CeVSb3 (Pbcm): calculated and measured properties

Net moment. Calculations give 0.09 μB/atom with r2SCAN+rVV10. Measurements give 0.36 μB (saturation moment per atom).